DFT results

Gd$_2$Ru$_3$Ir (P6$_3$/mmc, No. 194); DFT (r2SCAN); bulk modulus K: 169 GPa
LiCu$_2$PS$_4$ (Pmn2$_1$, No. 31); DFT-PBE; net spin moment: 0.00 μB per atom
Ce$_2$NTe (R$\bar{3}$m, No. 166); DFT (r2SCAN); enthalpy of formation: -1.56 eV per atom
KCaYSe$_3$ (P2$_1$/m, No. 11); r²SCAN+rVV10; net spin moment: 0.00 μB per atom
BeO (F-43m); r²SCANh; net spin moment: 0.00 μB per atom
Ba$_3$Hf$_2$SnO$_9$ (P$\bar{3}$m1, No. 164); DFT (r2SCAN); enthalpy of formation: -3.27 eV per atom
LaPd3B2 (P6/mmm); DFT (r2SCAN); average volume per atom: 14.5 Å^3/atom
Cs$_3$K$_2$NaTe$_3$ (Amm2, No. 38); DFT-PBE; enthalpy of formation: -1.01 eV per atom
Rb2CdF4 (I4/mmm); r²SCAN+rVV10; shear modulus μ: 18 GPa; Young's modulus E: 47 GPa
ZrFe4P2 (P42/mnm); DFT-PBEsol; enthalpy of formation: -0.81 eV per atom
LiP (P2$_1$/c, No. 14); DFT (r2SCAN); enthalpy of formation: -0.61 eV per atom
K2Na3Cd5O5F5 (P4mm); DD-r²SCANH with spin-orbit coupling; computed E$_{gap}$: 2.66 eV
double perovskite Sr$_2$NiUO$_6$; r²SCAN+U; volumetric mass density: 6.92 g cm⁻³; E$_{hull}$ (compound itself excluded from the hull): 21 meV atom⁻¹
GeS2 (P42/nmc); DFT-PBE; average volume per atom: 26.8 Å^3/atom; vs measured: GeS2 (I-42d): volume 22.88 Å³/atom (diffraction)
CsKSi2 (C2/c); DFT (r2SCAN); net spin moment: 0.00 μB per atom
Nb$_6$O$_{12}$I$_7$ (C2/m, No. 12); r²SCAN+rVV10; net spin moment: 0.00 μB per atom
Ba3Er2O6 (R-3c); a search for other structures (r²SCAN, from learned potentials' guesses); energy difference E(lowest other structure found) − E(crystal): 56 meV atom⁻¹
tetragonal HfO$_2$, spin-restricted; DFT (r2SCAN); average volume per atom: 11.1 Å^3/atom; vs measured: HfO2 (P21/c): volume 11.53 Å³/atom (diffraction)
EuAu2InO4 (P2/m); DFT (r2SCAN); enthalpy of formation: -1.56 eV per atom
K$_4$Zn$_3$In$_2$Sb$_3$ (P3m1, No. 156); r²SCAN+rVV10; volumetric mass density: 4.09 g cm⁻³; E$_{hull}$ (compound itself excluded from the hull): 58 meV atom⁻¹; cohesive energy: 2.25 eV per atom; density of states at the Fermi level: 0.15 per eV per atom
Ag$_2$Pb$_3$Se$_4$ (R$\bar{3}$m, No. 166); r²SCAN+rVV10; computed dE_g/d ln V: 1.25 eV; pressure coefficient of the energy gap (dE_g/dp): -21.4 meV per GPa; computed change in the minimum direct gap per unit volumetric strain: 1.00 eV
AuOBr (P2$_1$/c, No. 14); r²SCAN+D4; net spin moment: 0.00 μB per atom
LuAgTe2 (P3m1); r²SCAN+rVV10; enthalpy of formation: -0.97 eV per atom
Ni$_2$B (I4$_1$/amd, No. 141); DFT (r2SCAN); net spin moment: 0.00 μB per atom